First-principles data

formula; symmetry; case; experiment; method; volume [Å³ per atom]
ReWS4; No. 187; -; -; PBE+D3(BJ); 17.1
TiZrPb2O6; No. 123; -; -; GGA-PBEsol; 13.1
β-WP2; -; -; volume = 14.64 Å³/atom (diffraction); r²SCAN; 14.8
PbCdO2; No. 99; under an applied pressure of 1.5 GPa; -; rev-vdW-DF2; 16.9
NbTaSc2N4; No. 187; P-6m2 ordering, 40% unlike pairs; -; GGA-PBE; 10.9
V2NbMoO8; Cmmm; +2% biaxial strain in the (100) plane; -; GGA-PBE; 11.2
rhombohedral AlBiO3; -; under biaxial strain of -1.5% in the (0001) plane; -; PET-OMAD-S+D3(BJ) (machine-learned potential); 10.5
Ti8Li3O16; No. 115; -; -; CHGNet 0.3.0 (machine-learned potential); 11.2
AuLiS2; No. 1; -; -; GGA-PBE; 20.3
InAl2N3; No. 36; -; -; MACE-MPA-0 (machine-learned potential); 12.1
BaI2; No. 189; -; BaI2 (Pnma): volume = 42.18 Å³/atom (diffraction); MACE-MPA-0+D3(BJ) (machine-learned potential); 41.1
smithsonite (ZnCO3); R-3c; at 15 GPa; ZnCO3 (R-3c) at ambient pressure: volume = 9.39 Å³/atom (diffraction); GGA-PBE; 8.9
CSi7; Pm; -; -; GGA-PBEsol; 17.2
SnNi; No. 221; -; SnNi (P63/mmc): volume = 18.18 Å³/atom (diffraction); SevenNet-l3i5 (machine-learned potential); 16.5
ordered Hf0.5Zr0.5S2; No. 119; -; -; GGA-PBEsol; 22.8
LaGeAlTiO6; No. 216; -; -; GGA-PBEsol; 11.0
ordered Sn0.0625Ge0.1875Si0.75; No. 160; under biaxial strain of -0.75% in the (0001) plane; -; GGA-PBEsol; 21.0
WMoSi4; P2; +1.5% biaxial strain in the (001) plane; -; PET-OMat-S (machine-learned potential); 13.8
V2MnCoAs2; R3m; -4.5% biaxial strain in the (11-20) plane; -; PBE+U; 13.4
NiPd2CoGe4; No. 6; under an applied pressure of 12 GPa; -; LDA; 13.2
AlGa3In4N8; No. 156; -; -; r²SCAN; 13.4
simple cubic Bi; Pm-3m; -; Bi (R-3m): volume = 35.07 Å³/atom (78 K, diffraction); PET-OMAD-S (machine-learned potential); 33.3
Cu2GeTe3; No. 44; -; -; GGA-PBEsol; 26.2
wurtzite AlAs; No. 186; -; AlAs (F-43m): volume = 22.67 Å³/atom (diffraction); PET-MAD-S 1.6 (machine-learned potential); 23.0